Computed values

## CaLiGa3 (space group I-4m2), -4.5% uniaxial strain along [100]
HSE06 hybrid DFT results
calculated band gap: 0.00 eV

## AlB$_{5}$N$_{6}$ (space group P3m1), P = 3 GPa
DFT-LDA results
calculated band gap: 3.04 eV

## Ag3Cu3Ga2 (space group Pmmm)
HSE06 hybrid DFT results
calculated band gap: 0.00 eV

## Pb3Mg3SSe5 (space group P3m1), +1.5% shear strain between [0001] and [1-100]
HSE06 hybrid DFT results
calculated band gap: 0.95 eV

## Ag$_{2}$O$_{3}$ (space group Fdd2), (100) biaxial strain, ε = +2%
HSEsol results
calculated band gap: 1.63 eV

## antiperovskite InSc$_{3}$N, P = 6 GPa
HSE06 hybrid DFT results
calculated band gap: 0.00 eV

## Ga$_{2}$ZnCu$_{2}$S$_{5}$ (space group Cm)
GGA-PBEsol results
remark: doubtful
calculated band gap: 0.48 eV

## AuCl$_{3}$ (space group P2$_{1}$/c)
GW (G0W0 from r²SCAN) results
calculated band gap: 3.62 eV

## Lu$_{2}$SSe$_{2}$ (space group C2/m), Immm-type ordering
HSE06 hybrid DFT results
calculated band gap: 1.83 eV

## TaW3Se8 (space group Imm2), +0.5% uniaxial strain along [100]
r²SCAN+D3(BJ) results
calculated band gap: 0.00 eV

## ordered PbHgSe$_{0.5}$Te$_{1.5}$ (space group Pmm2)
DFT-LDA results
calculated band gap: 0.00 eV

## KZnCoH6 (space group P312), at 10 GPa
TASK results
calculated band gap: 1.79 eV

## Sn$_{3}$O$_{4}$ (space group P2$_{1}$/c), uniaxial [001] strain of -1.5%
B3LYP results
calculated band gap: 3.11 eV
observed: Sn3O4 (P21/c): band gap = 2.46 eV (powder, nanostructure, UV-vis diffuse reflectance)

## K2Cd2STeSe (space group Cm, no. 8)
PBE0 results
calculated band gap: 2.84 eV

## C$_{16}$H$_{48}$Ge$_{4}$Tl$_{2}$P$_{2}$ (space group P$\bar{1}$)
rVV10 results
remark: doubtful: the cell isn't fully relaxed
calculated band gap: 2.88 eV

## Ba$_{4}$GeTeIBr (space group Imma), Imma-type order, 100% pairs of dissimilar atoms
HSE06 hybrid DFT results
calculated band gap: 0.43 eV

## KAlSe2 (space group I-42d), at 8 GPa
GGA-PBEsol results
calculated band gap: 2.56 eV

## W$_{3}$Se$_{3}$S$_{2}$Te (space group Cm), under +6.75% shear between [100] and [010]
r²SCAN+rVV10 results
calculated band gap: 0.97 eV

## ordered Ge$_{0.4}$Si$_{0.6}$ (space group Imma), (010) in-plane biaxial strain of +2%, no out-of-plane cell relaxation
GGA-PBEsol results
calculated band gap: 0.31 eV

## C$_{12}$H$_{16}$CdN$_{2}$S$_{8}$ (space group C2/m)
rVV10 results
calculated band gap: 1.27 eV

## BaAl2ZrO6 (space group P4/mmm), at 10 GPa
optB88-vdW results
calculated band gap: 1.80 eV

## Ag$_{6}$Ti$_{2}$HfMg$_{3}$ (space group Cmmm), uniaxial [100] strain of +1%
HISS results
calculated band gap: 0.00 eV

## Xe (space group P6$_{3}$/mmc), P = 2 GPa
HSE06+D3 results
calculated band gap: 7.53 eV
observed: Xe (solid) at ambient pressure: band gap = 9.28 eV (ionization to conduction band bottom)

## TiMo$_{2}$N (space group P6$_{3}$/mmc)
vdW-DF-cx results
calculated band gap: 0.00 eV

## SnO$_{2}$ (space group Fd$\bar{3}$m)
WC results
calculated band gap: 1.95 eV
observed: SnO2 (phase not stated): band gap = 3.6 eV (bulk, approximate)

## LuAlO3 (space group R3m), on the lattice of BiAlO3
HSE06 hybrid DFT results
calculated band gap: 5.02 eV

## R-Nb$_{2}$O$_{5}$ (space group C2/m), uniaxial [001] strain of -1.2%
HSE06 hybrid DFT results
calculated band gap: 3.68 eV
observed: unstrained Nb2O5 (phase not stated): band gap = 3.49 eV

## Ag$_{3}$Pt$_{2}$Sc$_{2}$Hf (space group Amm2)
HSE06 hybrid DFT results
calculated band gap: 0.00 eV

## inverse trirutile Cr$_{2}$TeO$_{6}$, spin-restricted
GGA-PBEsol results
calculated band gap: 0.00 eV

## Al$_{2}$NiRh (space group Pmma)
r2SCAN meta-GGA results
calculated band gap: 0.00 eV

## C$_{30}$H$_{20}$ (space group P$\bar{1}$), P = 1 GPa
HSE06+D3 results
calculated band gap: 2.10 eV

## InGa6As7 (space group R3m)
HSE06 hybrid DFT results
calculated band gap: 0.89 eV